Boltzmann equation in r²SCAN run on rocksalt InN (Fm-3m, no. 225) finished: share of the lattice thermal conductivity that is tunnelling between modes at 300 K by the Boltzmann equation in r2SCAN = 1.94 %, ratio of the best direction's lattice thermal conductivity to the worst's at 300 K by the Boltzmann equation in r2SCAN = 1.00, lattice thermal conductivity in its worst direction at 300 K by the Boltzmann equation in r2SCAN = 14.48 W/(m K), mean width of the phonons, as a share of their frequency, at 300 K by the Boltzmann equation in r2SCAN = 4.61 %, mean lattice thermal conductivity at 300 K by the Boltzmann equation in r2SCAN = 14.48 W/(m K) [experiment: InN (P63mc): thermal conductivity = 120 W/(m K) (295 K)]
Boltzmann equation in r²SCAN run on hexagonal CdWN2 (P6_3/mmc, no. 194) finished: share of the lattice thermal conductivity that is tunnelling between modes at 300 K by the Boltzmann equation in r2SCAN = 0.77 %, mean width of the phonons, as a share of their frequency, at 300 K by the Boltzmann equation in r2SCAN = 1.16 %
Boltzmann equation in r²SCAN run on monoclinic Y2O2(O2) (C2/m, no. 12) finished: share of the lattice thermal conductivity that is tunnelling between modes at 300 K by the Boltzmann equation in r2SCAN = 1.12 %, ratio of the best direction's lattice thermal conductivity to the worst's at 300 K by the Boltzmann equation in r2SCAN = 1.21, lattice thermal conductivity in its worst direction at 300 K by the Boltzmann equation in r2SCAN = 15.49 W/(m K), mean width of the phonons, as a share of their frequency, at 300 K by the Boltzmann equation in r2SCAN = 1.23 %, mean lattice thermal conductivity in r2SCAN at 300 K = 17.51 W/(m K)
Boltzmann equation in r²SCAN+rVV10 run on CuMgAuSiTe4 (I-4) finished: share of the lattice thermal conductivity that is tunnelling between modes at 300 K by the Boltzmann equation in r2SCAN = 19.06 %, ratio of the best direction's lattice thermal conductivity to the worst's at 300 K by the Boltzmann equation in r2SCAN = 1.78, lattice thermal conductivity in its worst direction at 300 K by the Boltzmann equation in r2SCAN = 0.35 W/(m K), mean width of the phonons, as a share of their frequency, at 300 K by the Boltzmann equation in r2SCAN = 5.63 %, mean lattice thermal conductivity at 300 K by the Boltzmann equation in r2SCAN = 0.54 W/(m K)